Calculated properties

According to r²SCAN, GeSiO4 in P2 (remark: without LO-TO splitting) has a highest phonon wavenumber at q = 0 (without LO–TO splitting) of 1123 cm⁻¹.

At the GGA-PBEsol level, HgCd2STe2 in P3m1 (remark: without LO-TO splitting) shows a highest phonon wavenumber at q = 0 (without LO–TO splitting) of 245 cm⁻¹.

According to CHGNet 0.3.0 (machine-learned potential), alpha-germanium(II) telluride (+1.6% biaxial strain in the (11-20) plane, other dimensions held) (remark: without LO-TO splitting) has a highest phonon wavenumber at q = 0 (without LO–TO splitting) of 69 cm⁻¹. In the lab, unstrained GeTe (rhombohedral ferroelectric, R3m) shows a highest zone-centre phonon of 127 cm⁻¹ (Raman scattering).

At the GGA-PBEsol level, ZrSiS in P4/nmm (remark: without LO-TO splitting) shows a highest phonon wavenumber at q = 0 (without LO–TO splitting) of 367 cm⁻¹. Measurements on ZrSiS (P4/nmm) find a highest zone-centre phonon of 347 cm⁻¹ (tetragonal PbFCl-type, single crystal, 300 K, Raman spectroscopy).

According to GGA-PBE, In2AsSb in P-4m2 (on the lattice of In2PSb) (remark: without LO-TO splitting) has a highest phonon wavenumber at q = 0 (without LO–TO splitting) of 203 cm⁻¹.

At the GGA-PBEsol level, TaGaBa2O6 in P4/mmm (+2.4% biaxial strain in the (100) plane) (remark: without LO-TO splitting) shows a highest phonon wavenumber at q = 0 (without LO–TO splitting) of 664 cm⁻¹.

According to GGA-PBEsol, Ag3P in Pmm2 (remark: without LO-TO splitting) has a highest phonon wavenumber at q = 0 (without LO–TO splitting) of 182 cm⁻¹.

According to SevenNet-l3i5 (machine-learned potential), GaPtLi2 in F-43m (remark: without LO-TO splitting) has a highest phonon wavenumber at q = 0 (without LO–TO splitting) of 405 cm⁻¹.

At the GGA-PBE level, gray antimony (Sb) (at 1.5 GPa) (remark: without LO-TO splitting) shows a highest phonon wavenumber at q = 0 (without LO–TO splitting) of 139 cm⁻¹. Measurements on Sb (R-3m) find a highest zone-centre phonon of 150 cm⁻¹ (at room temperature, by Raman spectroscopy, on crystalline antimony of 99.999% purity).

According to GGA-PBEsol, SnMg4N4 in P-43m (remark: without LO-TO splitting) has a highest phonon wavenumber at q = 0 (without LO–TO splitting) of 607 cm⁻¹.

According to PET-OMat-S (machine-learned potential), BTaC2 in P3m1 (remark: without LO-TO splitting) has a highest phonon wavenumber at q = 0 (without LO–TO splitting) of 728 cm⁻¹.

At the MACE-MPA-0 (machine-learned potential) level, GeSn5N8 in Pm (remark: without LO-TO splitting) shows a highest phonon wavenumber at q = 0 (without LO–TO splitting) of 736 cm⁻¹.

At the PET-OMat-S (machine-learned potential) level, Al2Ga in P-3m1 (-1.2% biaxial strain in the (0001) plane) (remark: without LO-TO splitting) shows a highest phonon wavenumber at q = 0 (without LO–TO splitting) of 263 cm⁻¹.

According to LDA, AlCuPt in F-43m (remark: without LO-TO splitting) has a highest phonon wavenumber at q = 0 (without LO–TO splitting) of 282 cm⁻¹.

According to GGA-PBEsol, HfTiO4 in P21/c (-1% uniaxial strain along [100]) (remark: without LO-TO splitting) has a highest phonon wavenumber at q = 0 (without LO–TO splitting) of 796 cm⁻¹.

At the GGA-PBEsol level, MgCu2 in Fd-3m (at 20 GPa) (remark: without LO-TO splitting) shows a highest phonon wavenumber at q = 0 (without LO–TO splitting) of 413 cm⁻¹.

At the MACE-MPA-0 (machine-learned potential) level, BaFe2HfO6 in P4/mmm (remark: without LO-TO splitting) shows a highest phonon wavenumber at q = 0 (without LO–TO splitting) of 640 cm⁻¹.

At the GGA-PBEsol level, rock-salt TiN in Fm-3m (-0.75% biaxial strain in the (001) plane) (remark: without LO-TO splitting) shows a highest phonon wavenumber at q = 0 (without LO–TO splitting) of 559 cm⁻¹.

According to PET-MAD-S 1.6 (machine-learned potential), ZrZnCu2Se4 in I-42m (remark: without LO-TO splitting) has a highest phonon wavenumber at q = 0 (without LO–TO splitting) of 259 cm⁻¹.

According to GGA-PBEsol, SiGe in P6_3/mmc (+1.2% uniaxial strain along [11-20]) (remark: without LO-TO splitting) has a highest phonon wavenumber at q = 0 (without LO–TO splitting) of 471 cm⁻¹. Experimentally, Si0.5Ge0.5 (diamond-type random alloy, Fd-3m) has a highest zone-centre phonon of 490 cm⁻¹ (film, 300 K, Raman scattering).

According to PET-MAD-S 1.6 (machine-learned potential), Zn2As3I in C2/c (remark: without LO-TO splitting) has a highest phonon wavenumber at q = 0 (without LO–TO splitting) of 258 cm⁻¹.

According to optB88-vdW, HgPbS2 in P3m1 (remark: without LO-TO splitting) has a highest phonon wavenumber at q = 0 (without LO–TO splitting) of 268 cm⁻¹.

According to GGA-PBEsol, CrW2Ta2Ti in C2/m (remark: without LO-TO splitting) has a highest phonon wavenumber at q = 0 (without LO–TO splitting) of 413 cm⁻¹.

At the GGA-PBEsol level, GaIn3N4 in P3m1 (on the lattice of In3ScN4) (remark: without LO-TO splitting) shows a highest phonon wavenumber at q = 0 (without LO–TO splitting) of 615 cm⁻¹.